Simulation summary

Calculations on Co$_{2}$ZrGe$_{4}$O$_{12}$ (space group P4/nbm, tetragonal) with r2SCAN+U yield a log moment slope with log volume of 0.02 and a hydrostatic bulk modulus of 149 GPa. Calculations on perovskite LaZrO$_{2}$N with HSE06 hybrid DFT yield a calculated least direct gap of 2.84 eV and a calculated band gap with spin-orbit coupling of 2.84 eV. When it is measured, the band gap is 2.8 eV. Calculations on K$_{3}$YIn$_{2}$O$_{6}$ (space group C2/m, monoclinic) with r2SCAN meta-GGA yield a nearest neighbours (In–O) of 2.23 Å, a nearest neighbours (Y–O) of 2.29 Å and a nearest neighbours (K–O) of 2.69 Å. Calculations on Ca$_{2}$ZnN$_{2}$ (space group C2/m, monoclinic) with HSE06 hybrid DFT yield a calculated band gap of 1.31 eV. In experiments on Ca2ZnN2 (crystalline Ca2ZnN2, I4/mmm), the band gap is 1.6 eV (powder). With r2SCAN+rVV10, we obtain for PtTeICl (space group P2$_{1}$/m, monoclinic) a calculated band gap of 0.37 eV. Calculations on Fr$_{2}$KGdI$_{6}$ (space group Fm$\bar{3}$m, cubic) with r2SCAN+rVV10 yield a mean Bader basin volume (Fr) of 52.3 Å³, a mean Bader basin volume (K) of 19.9 Å³, a mean Bader basin volume (Gd) of 17.8 Å³ and a mean Bader basin volume (I) of 57.8 Å³. Calculations on UNi$_{4}$P$_{2}$ (space group P4$_{2}$/mnm, tetragonal) with r2SCAN meta-GGA yield a mean Bader charge (U) of 1.63 e, a mean Bader charge (Ni) of 0.00 e and a mean Bader charge (P) of -0.82 e. With r2SCAN meta-GGA, we obtain for Co$_{8}$Ni$_{3}$ (space group C2/m, monoclinic) a magnetic moment of 1.52 μB/atom. Calculations on CsCuTeBr$_{6}$ (space group C2, monoclinic) with r2SCAN+rVV10 yield an electron density of states mass of 9.2 m_e, an effective density of conduction states at 300 K of 7.1e+20 per cm³, a distance to the next conduction band of 0.15 eV, a hole mass of 22 m_e, a hole density of states mass of 17 m_e and an effective density of valence states at 300 K of 1.7e+21 per cm³. With HSE06 hybrid DFT, we obtain for SrCuH3 (space group Cmc21) a calculated least direct gap of 2.01 eV and a calculated band gap with spin-orbit coupling of 2.01 eV. Calculations on Fr$_{2}$NaTbI$_{6}$ (space group Fm$\bar{3}$m, cubic) with r2SCAN+rVV10 (remark: 4f levels left out) yield an energy above hull of 4 meV/atom, a density of 5.15 g/cm³ and a formation energy with spin-orbit coupling of -1.652 eV/atom. Calculations on Cs$_{2}$SrYbAs$_{2}$ (space group P$\bar{4}$m2, tetragonal) with r2SCAN+rVV10 yield a field gradient Vzz (Cs) of -2.82 ×10²¹ V/m², a field gradient's asymmetry (Cs) of 0.03, a quadrupole coupling size (Cs) of 0.234 MHz, a highest NQR line (Cs) of 0.050 MHz, a field gradient Vzz (Sr) of 4.67 ×10²¹ V/m² and a field gradient's asymmetry (Sr) of 0.00. With r2SCAN+U+rVV10, we obtain for CsAgV$_{2}$Cl$_{8}$ (space group P$\bar{3}$, trigonal) a mean Bader charge (Cs) of 0.88 e, a mean Bader charge (Ag) of 0.66 e, a mean Bader charge (V) of 1.73 e and a mean Bader charge (Cl) of -0.63 e. With r2SCAN meta-GGA, we obtain for TaVRh (space group Amm2, orthorhombic) a colour CIELAB (L*) of 82, a colour CIELAB (a*) of 0.00, a colour CIELAB (b*) of 1 and a colour CIELAB (C*) of 1. Calculations on Na2SrU2O7 (space group I4/mmm) with HSE06 hybrid DFT yield a calculated band gap of 3.81 eV. Calculations on Ni$_{2}$Pd (space group I4/mmm, tetragonal) with r2SCAN meta-GGA yield a reflectance (450 nm) of 62 %, a reflectance (550 nm) of 68 %, a reflectance (633 nm) of 75 % and a reflectance (650 nm) of 76 %.